Simulation summary

Calculations on K3SbTe4 (space group R3c) with PW91 yield an effective mass of electrons of 0.45 m0.
Calculations on Na2PtI6 (space group Fm-3m) with PBE (remark: doubtful: the gap is so narrow that the bands may be inverted) yield an effective mass of electrons of 0.30 m0.
Calculations on Ni6MnSe8 (space group Fm-3m) with PBEsol (remark: doubtful: it includes the strain energy of another functional's geometry) yield a heat of formation of -0.11 eV atom⁻¹.
Calculations on Ag (elemental silver) with PBEsol yield a volume per atom of 16.7 Å3/atom. In experiments on it, the volume is 17.06 Å³/atom (diffraction).
With PBEsol, we obtain for alpha-AuTi3 (space group Pm-3m) a mass density of 8.713 g cm⁻³, a mean nearest-neighbour (NN) spacing of 2.842 Å, a lattice parameter along the a axis of 4.019 Å and a ⟨d⟩ from the Ti site to its 12 NNs of 2.842 Å. As measured, AuTi3 (Pm-3m) has a = 4.147 Å (diffraction).
With PBE, we obtain for PtSi2C2Sn (space group Imm2) (+2% uniaxial strain along [100]) a strain energy of 4.835 meV/atom and a stress along the uniaxial loading direction (positive for tension) of 5.276 GPa.
With PET-OMat-S (machine-learned potential), we obtain for AgCu3Ni2Sn2 (space group Pmm2) (under uniaxial strain of +0.75% in the [100] direction) a volume per atom of 14.7 Å3/atom.
Calculations on TaNb2N3 (space group Immm) (6 GPa) with PBEsol yield a volume per atom of 10.4 Å3/atom.
Calculations on Ba2SbVO6 (space group P4/mmm) (AFM stacking of FM (100) layers) with PBE yield a volume per atom of 13.9 Å3/atom.
Calculations on CdCl2-type nickel(II) chloride (space group R-3m) with LDA yield a largest single-site spin moment (m_max) of 1.406 μB. Experimentally, it has an ordered moment of 2.11 μB (for Ni).
With vdW-DF-cx, we obtain for ordered Si0.375Ge0.625 (space group P-43m) (+1% (001) biaxial strain) (remark: doubtful: the gap is so narrow that the bands may be crossed or inverted) a computed direct gap E_g,dir of 0.416 eV.
With PET-OMAD-S (machine-learned potential), we obtain for Sn4SiGeP8 (space group Pm) a volume per atom of 24.8 Å3/atom.